| formula | space group | case | experimental value | theory | volume [Å³/atom] |
|---|---|---|---|---|---|
| tetragonal Pt4AuNi5 | P4/mmm | treated as non-magnetic | - | GGA-PBEsol | 12.9 |
| orthorhombic Co5GaC2 | Immm | (001) in-plane biaxial strain of +0.5% | - | GGA-PBEsol | 9.4 |
| trigonal Co2AuCuSn4 | P-3m1 | - | - | AM05 | 18.0 |
| monoclinic Ti2N2O | C2/m | - | - | CHGNet 0.3.0 (machine-learned potential) | 10.0 |
| MnNi2Al | P4/mmm | - | - | GGA-PBEsol | 11.7 |
| LuScTl2Se4 | P2/m | - | - | r²SCAN | 27.2 |
| V8Zn | I4/mmm | - | - | GGA-PBEsol | 13.0 |
| tetragonal Nb4Ru4CN3 | I4mm | - | - | GGA-PBEsol | 11.8 |
| monoclinic Cu2Co2Al7 | C2/m | - | - | BEEF-vdW | 13.7 |
| hcp nickel | P6_3/mmc | - | Ni (Fm-3m): volume 10.94 Å³/atom (diffraction) | DFT-LDA | 10.1 |
| orthorhombic Ca2Ir2Al | Immm | - | - | MACE-MPA-0 (machine-learned potential) | 20.7 |
| tetragonal Mg2CuInS4 | I-42m | - | - | MACE-MPA-0 (machine-learned potential) | 22.6 |